Simulation summary

compound & symmetry & measured & functional & bulk modulus B0 [GPa] \\
\hline
hexagonal Au5Rb & P6/mmm & - & DFT-r2SCAN & 87 \\
SnGeO4 & P21/c & - & DFT-r2SCAN & 222 \\
monoclinic Be5CO5 & Cm & - & DFT-r2SCAN & 190 \\
triclinic NF3·HF & P-1 & - & r2SCAN+rVV10 & 8 \\
Hg4ZnAs2I4 & I-4 & - & r2SCAN+rVV10 & 28 \\
trigonal Zn5Cu6Mg & P3m1 & - & DFT-r2SCAN & 109 \\
orthorhombic V2Bi24O41 & P222 & - & DFT-r2SCAN & 56 \\
orthorhombic BeGeAs2 & Pmc21 & - & DFT-r2SCAN & 77 \\
cubic Cu3AsS3 & P213 & - & DFT-r2SCAN & 59 \\
Pd7AuGe & Imm2 & - & DFT-PBEsol & 193 \\
cubic Al2AuPd & Fm-3m & - & DFT-r2SCAN & 160 \\
C15b Laves phase SnCu4Mg & - & - & DFT-r2SCAN & 116 \\
rhombohedral MnNiTl2O6 & R3 & - & r2SCAN+U & 148 \\
monoclinic CsGe & C2/c & - & r2SCAN+rVV10 & 15 \\
tetragonal Os3Ti2Sc & P4/mmm & - & DFT-PBEsol & 233 \\
monoclinic Ta2Dy2Pb3SrO12 & P21 & - & DFT-r2SCAN & 116 \\
HfRu3C & Pm-3m & - & DFT-r2SCAN & 285 \\
rhombohedral Zn17Th2 & R-3m & - & DFT-r2SCAN & 102 \\
tetragonal AuCuZr2Hf2 & P4/mmm & - & DFT-r2SCAN & 127 \\
δ′-NbN & P63/mmc & NbN (hexagonal epsilon-NbN, P63/mmc): bulk modulus 373.3 GPa (ceramic, 300 K, ultrasonic interferometry) & DFT-r2SCAN & 334 \\
Ti4Fe3Co & Im-3m & - & DFT-r2SCAN & 124 \\
monoclinic ordered Mg0.25Hg0.75As4 & P21 & - & DFT-r2SCAN & 40 \\
triclinic Ni6BaKCs4O12 & P-1 & - & r2SCAN+U & 55 \\
cubic Sn6TiO8 & F-43m & - & DFT-r2SCAN & 34 \\
BiCoMnO5 & Pbam & - & r2SCAN+U & 147 \\
trigonal Mg4Bi2O9 & P-3c1 & - & DFT-r2SCAN & 141 \\
Ruddlesden–Popper Ti2Sr3O7 & - & - & DFT-r2SCAN & 154 \\
rhombohedral ZrScGeTe & R3m & - & DFT-r2SCAN & 83 \\
cubic AuCs & Fm-3m & - & r2SCAN+rVV10 & 12 \\
monoclinic IrMnGd2B4 & P21/m & - & r2SCAN+rVV10 & 162 \\
hexagonal TaHfCP & P63mc & - & DFT-r2SCAN & 223 \\
orthorhombic In2LuS4 & Imma & - & r2SCAN+rVV10 & 64 \\